rutile SnO2 (P42/mnm), -1.2% biaxial strain in the (110) plane; DFT-PBE; volume: 12.5 Å³/atom; vs experimental value: unstrained SnO2 (P42/mnm): volume 11.97 Å³/atom (diffraction)
TiTaO4 (P-4m2); PET-OMat-S (machine-learned potential); volume: 10.4 Å³/atom
antifluorite Na2O, ε_biax = +2.4% in the (110) plane; DFT-PBEsol; volume: 14.6 Å³/atom; vs experimental value: unstrained Na2O (Fm-3m): volume 14.25 Å³/atom (diffraction)
Ti5V2C2N5 (R3m), +3% biaxial strain in the (0001) plane; DFT-r2SCAN; volume: 9.8 Å³/atom
CdI2-type HfSe2, ε_biax = +2% in the (0001) plane; MACE-MPA-0+D3(BJ) (machine-learned potential); volume: 24.8 Å³/atom
Ba10InAl10Bi (Pmm2), ε_biax = +1.6% in the (001) plane; DFT-PBEsol; volume: 32.0 Å³/atom
B4N3P (P-43m); PET-OMAD-S (machine-learned potential); volume: 7.3 Å³/atom
MgCd2ZnO4 (Pm); DFT-PBEsol; volume: 13.8 Å³/atom
Sr2NbTiO6 (P4/mmm); PET-MAD-S 1.6 (machine-learned potential); volume: 12.6 Å³/atom
LiRhAl2 (Fm-3m), ε_biax = +1% in the (001) plane; PET-OMat-S (machine-learned potential); volume: 13.8 Å³/atom; vs experimental value: unstrained LiRhAl2 (Fm-3m): volume 13.35 Å³/atom (diffraction)
PtPdNi2Ge4 (Pm); PET-OMat-S (machine-learned potential); volume: 15.3 Å³/atom
TlInBi2 (P4/mmm); PET-MAD-S 1.6 (machine-learned potential); volume: 31.0 Å³/atom
Y2Pt2BiSb (R3m); r2SCAN+rVV10; volume: 24.2 Å³/atom
Mo3ReS5Se3 (Cm), ε_biax = -2.4% in the (100) plane; PBE+D3(BJ); volume: 17.3 Å³/atom
MoReS2Se2 (P-6m2); optB86b-vdW; volume: 18.7 Å³/atom
tetragonal MoGe2, ε_biax = +1% in the (001) plane; DFT-PBEsol; volume: 15.3 Å³/atom; vs experimental value: unstrained MoGe2 (Pnma): volume 15.65 Å³/atom (diffraction)
Al, 12 GPa; DFT-PBEsol; volume: 14.4 Å³/atom; vs experimental value: Al (Fm-3m) at ambient pressure: volume 16.60 Å³/atom (diffraction)
Cs2Zn3GeAs4 (C222); DFT-PBEsol; volume: 25.2 Å³/atom
KLaTi2O6 (Pmm2); DFT-PBEsol; volume: 11.8 Å³/atom
rhodochrosite (MnCO3), ε_biax = -3% in the (0001) plane; PET-OMat-S (machine-learned potential); volume: 10.5 Å³/atom; vs experimental value: unstrained MnCO3 (R-3c): volume 10.29 Å³/atom (295 K, diffraction)
AgCdVO4 (Pnma), -2.4% uniaxial strain along [001]; SevenNet-0 (machine-learned potential); volume: 14.0 Å³/atom; vs experimental value: unstrained AgCdVO4 (Pnma): volume 13.29 Å³/atom (diffraction)
MgZn2O3 (Cm), ε_biax = +1.5% in the (001) plane; rigid-ion Morse (force field); volume: 11.9 Å³/atom
WMoS4 (P-6m2), 1 GPa; SevenNet-0+D3(BJ) (machine-learned potential); volume: 16.9 Å³/atom
Nb5C2N3 (R-3m), at 4 GPa; SevenNet-l3i5 (machine-learned potential); volume: 11.1 Å³/atom